Calculated properties

At the revPBE level, Li3AlGa2O6 (C2/m) shows a volume per atom of 9.1 Å3/atom.
According to PBEsol, WS3 (Pm-3m) has a volume per atom of 25.0 Å3/atom.
According to PET-OMat-S (machine-learned potential), Te (P3121) has a volume per atom of 35.2 Å3/atom. When it is measured, the volume is 34.00 Å³/atom (diffraction).
According to PET-MAD-S 1.6 (machine-learned potential), Hf2TiC3 (Cmmm) has a volume per atom of 11.8 Å3/atom.
At the PBE+D3(BJ) level, α-SnO (P4/nmm) shows a volume per atom of 17.4 Å3/atom. In the lab, it shows a volume of 17.48 Å³/atom (diffraction).
At the MACE-MPA-0 (machine-learned potential) level, rhombohedral CdSnO3 shows a volume per atom of 13.5 Å3/atom.
According to PET-OMAD-S (machine-learned potential), SnGe3Si8 (C2) has a volume per atom of 21.6 Å3/atom.
According to SevenNet-l3i5 (machine-learned potential), vacancy-ordered double perovskite Rb2TeCl6 (Fm-3m) has a volume per atom of 32.7 Å3/atom. Experiment gives Rb2TeCl6 (Fm-3m) a volume of 29.66 Å³/atom (diffraction).
At the SevenNet-l3i5 (machine-learned potential) level, Mg4SnGeSi2O12 (P1) shows a volume per atom of 12.3 Å3/atom.
According to EAM (force field), Co2Ni2Cu (Immm) has a volume per atom of 11.2 Å3/atom.
According to r2SCAN, Ba2S3 (I4_1md) has a volume per atom of 29.1 Å3/atom.
According to PBEsol, La3Ag2Au2Sn4 (Imm2) has a volume per atom of 24.3 Å3/atom.